Calculated properties

According to PBE, MoN (P63/mmc) (-0.8% biaxial strain in the (10-10) plane) has a DOS near EF (about ±0.2 eV) of 0.391 states/eV per atom, a strain-induced change in total energy of 3.022 meV/atom and an average in-plane normal stress (+ tensile, − compressive) of -6.125 GPa. According to PW91, orthorhombic TaRuO4 (Cmmm, #65) has a DOS near EF (about ±0.2 eV) of 0.621 states/eV per atom. According to PET-OMAD-S (machine-learned potential), BaSrHg10 (P6/mmm) (remark: without LO-TO splitting) has an ω_max(Γ) of 129 1/cm. At the GFN1-xTB (tight binding) level, rhombohedral ordered AlP0.6As0.4 (R3m, #160) (under uniaxial strain of +2% in the [0001] direction) shows a strain-induced change in total energy of 2.999 meV/atom and a tension-positive uniaxial stress of 2.225 GPa. According to r2SCAN, trigonal Al2YN3 (P3m1, #156) has a lowest optical phonon frequency at Γ (imaginary shown as negative) of 81.53 1/cm and an average ε∞ of 5.514. At the r2SCAN level, cubic MoTiPb2O6 (Fm-3m, #225) (cell parameters taken from Ba2TiMoO6) (remark: doubtful) shows a net magnetization of 0.20 μB per atom. In the lab, LiH (Fm-3m) shows a volume of 8.45 Å³/atom (diffraction). At the PBEsol level, cubic lithium hydride (Fm-3m, #225) shows a V/N of 7.9 Å^3/atom. At the PET-OMAD-S (machine-learned potential) level, a two-dimensional (2D) nanosheet of SnSb2Te4 (ε_biax = +2.4% in plane) shows a strain-induced change in total energy of 5.558 meV/atom and a mean in-plane stress (σxx + σyy)/2 (negative in compression) of 1.617 N/m. At the PBE level, rhombohedral LiHTa2O6 (R3, #146) shows a V/N of 11.6 Å^3/atom. According to r2SCAN+D4, theta-Al2Cu (I4/mcm) (at 9 GPa) has a DOS near EF (about ±0.2 eV) of 0.298 states/eV per atom. In the lab, ZrO2 (tetragonal, P42/nmc) shows a smallest direct gap of 5.87 eV (film, nanostructure, 5 nm layers in Al2O3 nanolaminate, Al2O3 absorption subtracted, optical transmission and reflection). At the PBEsol level, t-zirconium dioxide shows a calculated Eg (direct) of 4.125 eV. At the PBE level, monoclinic SnSiO3 (P2/c, #13) (remark: doubtful: it includes the strain energy of another functional's geometry) shows an enthalpy of formation of -2.11 eV/atom.